At the vdW-DF3-opt1 level, face-centered tetragonal indium shows a V/N of 26.2 Å³ per atom. In experiments on it, the volume is 26.14 Å³/atom (diffraction). At the HSE12s level, Lu₃RhNi₂ in P4/mmm (using the Sc₃RhNi₂ cell parameters) shows a calculated bandgap of 0.00 eV. According to GGA-PBEsol, ordered Zr₀.₇₅Ti₀.₂₅N in Pmm2 has a ΔH_f of -1.83 eV atom⁻¹. At the HSE level, Ba2HfZrSi2O10 in P-1 shows an average electron effective mass of 1.02 mₑ. At the r²SCAN level, MoIr5 in Cmmm shows a lowest ω_opt(Γ) (< 0 if imaginary) of 96.98 cm^-1. According to GGA-PBEsol, ordered Hf₀.₇₅Ti₀.₂₅P in P3m1 has a V/N of 16.9 Å³ per atom. At the DFT-LDA level, Pb₂SiGe₂C in P3m1 shows a v_t (polycrystal) of 2.245 km/s and a Debye temperature Θ_D from the average sound velocity of 265.1 K. At the HSE12s level, BaLa₂Zn₂ in Cmmm (using the BaCa₂Zn₂ cell parameters) shows a near-Fermi-level density of states (DOS, window half-width ≈ 0.2 eV) of 1.544 states/eV per atom. According to SOGGA11, Fr₂ScInI₆ in Fm3̄m (using the Fr₂YInI₆ cell parameters) has a calculated bandgap of 2.65 eV. According to r²SCAN, FeNi₃Al₄ in P4/mmm (+1.2% (100) biaxial strain) has a near-Fermi-level density of states (DOS, window half-width ≈ 0.2 eV) of 0.566 states/eV per atom, an elastic strain energy of 2.807 meV/atom and an average in-plane stress (σ_xx + σ_yy)/2 (tensile > 0) of 3.191 GPa. According to r²SCAN, cadmium sulfate in Cmcm (using the CaSO₄ cell parameters) has a mean NN distance of 1.627 Å and a ⟨d⟩ from the Cd site to its 8 NNs of 2.455 Å. According to PET-OMAD-S (machine-learned potential), AgZnIn in F-43m has a longitudinal wave velocity of the polycrystalline aggregate of 3.055 km/s, a v_t (polycrystal) of 0.713 km/s and a Debye temperature Θ_D from the average sound velocity of 88.42 K.